PBE predicts that GeSn2SiO8 (space group C2/m, #12) has a theoretical density of 6.043 g/cc, a nearest-neighbor distance averaged over all atoms of 1.879 angstrom, an a of 9.169 angstrom, a cell parameter along the b axis of 6.068 angstrom, a unit-cell parameter c of 4.605 angstrom and a conventional unit cell angle β of 91.19 deg.
MACE-MPA-0 (machine-learned potential) gives SmRuSi (space group P4/nmm, #129) (+0.8% biaxial strain in the (001) plane) a volume of 20.3 Å3/atom. When unstrained SmRuSi (P4/nmm) is measured, the volume is 19.50 Å³/atom (diffraction).